Simulation summary

La2NiTe (space group R-3m) by HSE → wavenumber of the lowest-lying optical phonon at the Brillouin zone centre (negative if imaginary) 54.18 cm-1
Ba₃CaSi₈ (space group R32) by GGA-PBEsol → v_t (polycrystal) 2.910 km s⁻¹, Debye temperature derived from elastic moduli 335.4 K
ZrRu₃B (space group Pm3̄m) by HISS+SOC → density of electronic states g(E) within roughly 0.2 eV on either side of the Fermi level 0.240 states/eV per atom, VRH shear modulus G 184.9 GPa, Young's modulus E in the Hill approximation 454.8 GPa, elastic modulus C11 583.5 GPa, elastic modulus C12 128.6 GPa, elastic modulus C44 161.0 GPa
BaScSb (space group P4/nmm) by WC → atomic volume 32.3 Å³/atom
barium calcium tungstate (space group I4/m) by GGA-PBEsol → atomic volume 14.6 Å³/atom [measured: volume = 14.76 Å³/atom (diffraction)]
Ba2Zn4Al2SiGe (space group Amm2), -2.25% uniaxial strain along [001], other dimensions held by GGA-PBEsol → density of electronic states g(E) within roughly 0.2 eV on either side of the Fermi level 0.370 states/eV per atom, total energy per atom referenced to zero strain 3.609 meV/atom, applied uniaxial stress (σ > 0 for tension) -2.492 GPa
Rh₃Al₂In (space group P4/mmm) by GGA-PBEsol → elastic modulus C33 273.0 GPa, elastic modulus C44 100.6 GPa, free-carrier plasma energy averaged over all directions 4.968 eV, ħω_p,ab 4.779 eV, ħω_p,c 5.325 eV, mean ρ_0 × λ over crystal directions 15.19 10⁻¹⁶ Ω m²
YCuNiGe2 (space group I-4m2) by GGA-PBEsol (remark: without LO-TO splitting) → top zone-centre optical mode 257 cm-1
Ag₂CdGeS₂Te₂ (space group Fmm2) by r²SCAN (remark: without LO-TO splitting) → top zone-centre optical mode 322 cm-1
Cu₆ZnGe (space group P6̄m2) by r2SCAN+SOC → computed energy gap 0.00 eV
Ga₄N₃As (space group P3m1), uniaxial [11̄00] strain of +3%, laterally clamped by r²SCAN → wavenumber of the lowest-lying optical phonon at the Brillouin zone centre (negative if imaginary) 59.83 cm-1
YCuOS (space group R-3m) by GGA-PBEsol → computed energy gap 1.70 eV
BaAgAsO₄ (space group Cmcm) by GGA-PBEsol → formation energy -1.61 eV atom⁻¹
Nb₃Mo₅ (space group Cmmm) by HSE → atomic volume 16.2 Å³/atom
zinc-blende cadmium telluride (space group F4̄3m), (110)-plane biaxial strain: -1% by r²SCAN → density 5.714 g/cm^3, mean nearest-neighbor separation 2.826 Å, min. Te–1NN distance 2.826 Å, longest Te–X distance (X = first-shell neighbor) 2.833 Å, ε_⊥ (normal to the (110) plane) 0.940 % [measured: unstrained CdTe (F-43m): density = 5.85 g/cm³ (300 K)]
KAuSeS (space group Pmc21) by r²SCAN → density 5.463 g/cm^3, mean nearest-neighbor separation 2.647 Å, lattice constant a 3.601 Å, b 7.672 Å, lattice parameter c 7.637 Å, average distance between Se and its 2 nearest neighbours 2.473 Å
LuGeNO₂ (space group Imma) by TASK → computed minimum direct energy gap 2.736 eV
ZrTa₅ (space group P2/m) by SG4 → density of electronic states g(E) within roughly 0.4 eV on either side of the Fermi level 1.388 states/eV per atom
Li₂BaTiO₄ (space group I4̄2m), +1.5% strain applied along the [001] axis by r²SCAN → total energy per atom referenced to zero strain 0.855 meV/atom, applied uniaxial stress (σ > 0 for tension) 1.340 GPa
Li3SbSe4 (space group I-42m), on the lattice of Li3SbS4 by PBEsol+SOC → computed energy gap 1.29 eV
CaPbO3 (space group C2/m) by WC → effective mass of electrons 0.30 m0
HgZn₃S₄ (space group P4̄3m) by GGA-PBEsol → formation energy -0.65 eV atom⁻¹
Cs₂KRbAu₂P₂ (space group Pm), under an applied pressure of 8 GPa by MGGAC → computed energy gap 0.98 eV
lithium hexafluoroarsenate (space group C2/m) by GGA-PBEsol → static k value 5.9
CdSn₂I₆ (space group C2/m), uniaxial [100] strain of +1%, laterally clamped by r2SCAN+rVV10 → mean nearest-neighbor separation 3.081 Å, min. Cd–1NN distance 3.007 Å, longest Cd–X distance (X = first-shell neighbor) 3.035 Å
HfCu₂Zn (space group P4/mmm) by GGA-PBEsol (remark: without LO-TO splitting) → top zone-centre optical mode 186 cm-1
rutile tin dioxide (space group P4₂/mnm), [001], [110] shear strain component = +4.5% by MS2 → computed energy gap 1.37 eV [measured: unstrained SnO2 (P42/mnm): band gap = 3.5 eV (approximate)]
HgGa₄P₄Se (space group R3m) by PET-MAD-S 1.6 (machine-learned potential) → atomic volume 21.7 Å³/atom
RbNaI₂O₆ (space group Pm) by SevenNet-0 (machine-learned potential) → atomic volume 19.3 Å³/atom
RbK₃Na₂Sb₂ (space group P3m1) by MACE-MPA-0 (machine-learned potential) → elastic modulus C44 7.32 GPa, Hill-averaged Poisson ratio 0.240, isotropic aggregate V_P 3.064 km s⁻¹, v_t (polycrystal) 1.792 km s⁻¹, Debye temperature derived from elastic moduli 173.9 K
cesium nitrite (space group C2) by r²SCAN (remark: doubtful) → effective mass of electrons 4.05 m0
Mg3Hf4Zr2N3 (space group P-1) by r²SCAN (remark: doubtful) → formation energy referenced to the C2/m phases of MgZr₂N and MgHf₂N -1.652 meV/atom